DFT results

HSE06 run on hexagonal Pd1 Sr1 Tl1 in P6̄2m finished: calculated band gap E_g = 0.0 eV
GAM run on monoclinic NiGa₂S₄ (nickel thiogallate) in C2/m, -4.5% biaxial strain parallel to (001) finished: DOS within ~0.4 eV of E_F = 0.252 states/eV per atom, maximum local spin moment = 1.040 Bohr magnetons
HSE06 run on rhombohedral Hg2 S3 Te1 Zn2 in R3m finished: calculated band gap E_g = 0.5 eV
r²SCAN+rVV10 run on hexagonal RuI₃ (ruthenium triiodide) in P6₃/mcm finished: lattice constant a = 6.988 Å, c-axis length = 6.154 Å, volumetric mass density = 6.149 g/cm3, average nearest-neighbor distance ⟨d_NN⟩ = 2.688 Å [measured: a = 6.982, c = 6.231 Å (powder), density = 6 g/cm³ (hexagonal, 298 K)]
PBEsol run on monoclinic GeS₂ (germanium disulphide) in P2₁/c, constrained to the SiS₂ lattice (remark: doubtful) finished: direction-averaged hole mass m_h (harmonic mean) = 1.215 m₀
SevenNet-l3i5 (machine-learned potential) run on tetragonal Al5 Ni4 Ru1 in P4/mmm finished: incompressibility = 162 GPa
optPBE-vdW run on Cu2HgSnS2Se2 in P1 (remark: doubtful: it includes the strain energy of another functional's geometry) finished: energy relative to the Fmm2 ordering = 7.434 meV per atom
r2SCAN run on rhombohedral Co1 Pd1 in R3̄m, at p = 10 GPa finished: DOS within ~0.2 eV of E_F = 0.977 states/eV per atom, mean magnitude of the group velocity on the Fermi surface = 3.957 10⁵ m/s, degree of spin polarisation around E_F = -74.84 %, maximum local spin moment = 2.055 Bohr magnetons [measured: Co1 Pd1 (alloy, Fm-3m) at ambient pressure: ordered moment = 2 μB (for Co, neutron diffuse scattering)]